CdTe₈Zn₇ (P3m1) | DFT (r2SCAN) | computed smallest direct gap 1.495 eV
Al2InAs3 (Cmc21), +1.5% uniaxial strain along [001] | hybrid DFT (HSE06) | computed smallest direct gap 1.849 eV | energy relative to the unstrained cell 2.226 meV/atom | uniaxial stress, positive in tension 1.933 GPa
Cu₂LuO₂ScSe₂ (P4mm) | hybrid DFT (HSE06) | computed smallest direct gap 2.275 eV
CdHg₂MgSe₄ (Pmm2) | SCAN+rVV10 | computed smallest direct gap 0.442 eV
BCl₅GeH₃PSi (P2₁/m), at p = 1 GPa | DD-RSH-CAM | computed smallest direct gap 5.527 eV
CsF₆InZn (P312) | hybrid DFT (HSE06) | computed smallest direct gap 6.755 eV
β-InSe | SCAN | computed smallest direct gap 0.731 eV; vs experimental value: band gap 1.27 eV (300 K, optical absorption)
Al₃As₂BP₂ (Cmm2) | vdW-DF-cx | computed smallest direct gap 0.899 eV
Cd₄Se₃Te₃Zn₂ (Cm) | hybrid DFT (HSE06) | computed smallest direct gap 1.405 eV | hole mass (harmonic mean over directions) 0.246 m_e
S₄Se₂Sn₂Zr (C2/m) | hybrid DFT (HSE06) | computed smallest direct gap 1.352 eV
PbGe4O9 (C2) | evGW@r2SCAN | computed smallest direct gap 6.119 eV
Ga₂MgN₄Sn (Pmm2) | optB88-vdW | computed smallest direct gap 0.701 eV
SrCuSeF (P4/nmm) | evGW@r2SCAN | computed smallest direct gap 2.868 eV; vs experimental value: SrCuSeF (P4/nmm): optical gap 2.8 eV (at an unstated temperature, by optical transmission, on a film)
CH₄N₂Se (Pmc2₁) | DFT (LDA) | computed smallest direct gap 2.665 eV
AlAs₃Ga₂ (I4̄m2) | GW (G₀W₀@PBE) | computed smallest direct gap 1.724 eV
BI₃ (P6₃/m), at p = 2 GPa | HSE06+D3 | computed smallest direct gap 3.474 eV | hole mass (harmonic mean over directions) 1.206 m_e